compound & space group & method & average volume per atom [Å³ per atom] & experiment \\
\hline
Cs6Fe2Cl7F5 & P4/mmm & r2SCAN+U+rVV10 & 26.0 & - \\
trigonal SnCu$_2$SiS$_4$ & P3$_1$21 & r2SCAN+rVV10 & 19.7 & - \\
ZrVF6 & Fm-3m & r²SCAN & 16.9 & volume 16.74 Å³/atom (diffraction) \\
cubic rhenium chloride ReCl$_6$ & Fm$\bar{3}$m & r²SCAN & 32.2 & - \\
orthorhombic sodium iridium oxide NaIrO$_3$ & Cmcm & r²SCAN & 11.2 & - \\
orthorhombic niobium beryllium boride Nb$_4$BeB$_3$ & Pmm2 & r²SCAN & 11.8 & - \\
cubic lithium scandium nickel carbide LiScNi$_6$C$_2$ & Fm$\bar{3}$m & GGA-PBE & 11.1 & - \\
ZrCuSiAs-type LaMnAsO & P4/nmm & r²SCAN & 19.2 & - \\